Computed values

| crystal | space group | system | measured | functional | result |
|---|---|---|---|---|---|
| monoclinic TaNbSe₃ | #11 | - | - | PBE | density of states within about 0.2 eV of the Fermi energy 0.446 states/eV per atom |
| wurtzite AlN | P63mc | - | volume = 10.43 Å³/atom (diffraction) | LDA | mean atomic volume 10 A^3/atom |
| Sc2InN3 | P-3m1 | -2% uniaxial strain along [0001] | - | PBEsol | mean atomic volume 12 A^3/atom |
| hexagonal Ta₃VC₂ | #194 | - | - | MACE-MPA-0 (machine-learned potential) | Voigt–Reuss–Hill shear modulus 80.38 GPa; polycrystalline Young's modulus (Hill) 218.4 GPa; elastic constant C11 398.9 GPa; elastic constant C12 230.2 GPa; elastic constant C13 170.5 GPa; elastic constant C33 382.9 GPa |